Calculated properties

- Zr2SOH2Br2 [#6], +2.4% shear strain between [100] and [010]: r2SCAN+D3(BJ) calculated smallest direct gap 2.888 eV
- Cs2Rb2Ag2PAs [#6]: DFT (LDA) calculated smallest direct gap 0.964 eV
- C28H30O2S2 [#2]: DD-PBE0 calculated smallest direct gap 2.606 eV
- Ba2OTe [P4/nmm], -3% biaxial strain in the (001) plane: hybrid DFT (HSE06) calculated smallest direct gap 2.558 eV, median energy of the optical transitions 6.607 eV, energy relative to the unstrained cell 20.49 meV/atom, mean in-plane stress, positive in tension -3.504 GPa; vs experiment: unstrained Ba2OTe (P4/nmm): band gap = 2.93 eV (single crystal, optical absorption edge)
- ordered CaS0.25Se0.75 [#166]: DFT (LDA) calculated smallest direct gap 2.777 eV
- Zr2SnS3Se3 [#156]: LAK calculated smallest direct gap 1.349 eV
- rhombohedral BiFeO3 [R3c]: hybrid DFT (HSE06) calculated smallest direct gap 3.567 eV, hole mass (harmonic mean over directions) 1.728 m_e, largest spin moment on one atom 4.065 μB; vs experiment: ordered moment = 3.7 μB (perovskite, for Fe, neutron diffraction)
- chalcopyrite magnesium silicon arsenide, +1.5% shear strain between [100] and [001]: GW (G₀W₀@r2SCAN) calculated smallest direct gap 1.873 eV, median energy of the optical transitions 4.932 eV; vs experiment: unstrained MgSiAs2 (I-42d): band gap = 1.83 eV
- Pb3SeTe2 [P-3m1]: evGW0@PBEsol calculated smallest direct gap 1.031 eV
- MgAgAlSe3 [Cm], -1% uniaxial strain along [010]: GW (G₀W₀@HSE06) calculated smallest direct gap 2.482 eV
- tetragonal caesium tin bromide, +1.5% biaxial strain in the (001) plane: hybrid DFT (HSE06) calculated smallest direct gap 1.237 eV, energy relative to the unstrained cell 2.308 meV/atom, mean in-plane stress, positive in tension 0.548 GPa
- ordered In0.75Al0.25Sb [#38], on the lattice of Ga3AlSb4: revTPSS calculated smallest direct gap 0.936 eV
- In5AlP5As [#156], on the lattice of In5AlP5Sb: hybrid DFT (HSE06) calculated smallest direct gap 1.032 eV
- corundum-type Mg4Ta2O9, -1.5% biaxial strain in the (0001) plane: hybrid DFT (HSE06) calculated smallest direct gap 6.130 eV, energy relative to the unstrained cell 5.936 meV/atom, mean in-plane stress, positive in tension -5.841 GPa
- Ni2In-type barium difluoride: DFT (r2SCAN) calculated smallest direct gap 6.794 eV; vs experiment: BaF2 (Fm-3m): smallest direct gap = 11.0 eV (far-UV reflectance)
- magnesium orthostannate [#36]: DFT (LDA) calculated smallest direct gap 2.785 eV